Computed values

Crystal & Space group & Case & Theory & Remark & Result & expt. \\
\hline
manganese(II) tungstate & P-1, triclinic & - & BEEF-vdW & not the ground state & maximum spin magnetic moment on a single atom 4.433 Bohr magnetons & MnWO4 (wolframite, monoclinic P2/c): ordered moment = 4.5 μB (for Mn, 9 K, neutron diffraction) \\
LaPtAl3 & I4mm & - & BLYP & - & E_f -0.96 eV/atom & - \\
GeCu2O4 & C2/c, monoclinic & +2.4% axial strain in the [100] direction & mBEEF & - & net spin moment 0.00 μB/atom & - \\
Nb2CrCu & Fm-3m, cubic & - & HSE06 hybrid DFT & doubtful: it includes the strain energy of another functional's geometry & E_f 0.38 eV/atom & - \\
MgIn2S2Te2 & C2 & - & DFT (PBEsol) & - & bulk modulus K 28 GPa & - \\
ZrNbAl4 & F-43m, cubic & - & DFT (PBEsol) & - & frequency of the lowest Γ-point optical mode (negative values denote imaginary frequencies) 142.2 1/cm; λ_e-ph 0.286; electron mean free path λ (300 K) 8.436 nm & - \\
GaZrCN & R3m & - & HSE06 hybrid DFT & - & computed minimum vertical band gap 2.761 eV & - \\
Al3NAs2 & I-4m2 & +3% biaxial strain in the (001) plane & PET-MAD-S 1.6+D3(BJ) (machine-learned potential) & - & cell volume per atom 18.1 Å3/atom & - \\
SrAg5 & F-43m, cubic & - & r2SCAN meta-GGA & - & density of states N(E) averaged over approximately E_F ± 0.2 eV 0.463 states/eV per atom & - \\
NbCuZn2 & P4/mmm & - & DFT (PBEsol) & - & Debye temperature from elastic wave velocities 380.1 K & - \\
Ag2CuSn & Pmmm, orthorhombic & - & HSE06 hybrid DFT & doubtful: it relaxed to a cell whose proportions differ from the given one's by over 8% & E_f 0.04 eV/atom & - \\
CoNiB2 & Amm2, orthorhombic & - & HSE06 hybrid DFT & without LO-TO splitting & maximum zone-center phonon frequency (no LO-TO splitting) 765 1/cm & - \\
HgSiF6 & R-3 & - & DD-r2SCANH & - & computed minimum vertical band gap 8.669 eV & - \\
nickel disilicide & Fm-3m, cubic & (110)-plane biaxial strain: -0.75% & r2SCAN meta-GGA & without LO-TO splitting & maximum zone-center phonon frequency (no LO-TO splitting) 346 1/cm & - \\
W2MoS6 & Cm, monoclinic & (001)-plane biaxial strain: +2.4% & r2SCAN+D3(BJ) & - & cell volume per atom 18.7 Å3/atom & - \\
Mg2NbIn & P4/mmm, tetragonal & - & r2SCAN+SOC & - & cell volume per atom 19.6 Å3/atom & - \\
Ca2BiSb2 & Immm, orthorhombic & (100)-plane biaxial strain: -2.4% & r2SCAN meta-GGA & - & frequency of the lowest Γ-point optical mode (negative values denote imaginary frequencies) 53.25 1/cm & - \\
β-selenium(IV) oxide & - & (001)-plane biaxial strain: -1.6% & rVV10 & - & frequency of the lowest Γ-point optical mode (negative values denote imaginary frequencies) 36.13 1/cm & - \\
CdZn3Se2Te2 & Cm & +3.6% biaxial strain in the (001) plane, other dimensions held & HSE06 hybrid DFT & - & frequency of the lowest Γ-point optical mode (negative values denote imaginary frequencies) 45.42 1/cm & - \\
InGa2AlP4 & P-42m, tetragonal & (001)-plane biaxial strain: +0.5% & DFT-LDA & - & computed minimum vertical band gap 1.186 eV & - \\
Ta5Cr & C2/m & +2% uniaxial strain along [001] & HSEsol & - & computed bandgap 0.00 eV & - \\
LiAgGa2Se3Te & P1, triclinic & - & DFT (PBEsol) & doubtful & relative permittivity ε_r (electronic contribution, averaged over directions) 8.128; zero-frequency electronic refractive index (directional average) 2.851 & - \\
A15 Mo3Al & Pm-3n & - & mBEEF & - & cell volume per atom 14.9 Å3/atom & - \\
CrFePt2Pd2Cu2 & C222, orthorhombic & - & optPBE-vdW & not the ground state & cell volume per atom 14.2 Å3/atom & - \\